Calculated properties

PdNiCuAl (I-4m2) by LDA -> formation energy -0.52 eV per atom
SnLa2MgO6 (R-3, #148) by PET-OMAD-S+D3(BJ) (machine-learned potential) (remark: without LO-TO splitting) -> top zone-centre optical mode 653 1/cm; vs measured: SnLa2MgO6 (P21/c): highest zone-centre phonon 668.6 cm⁻¹ (powder, Raman)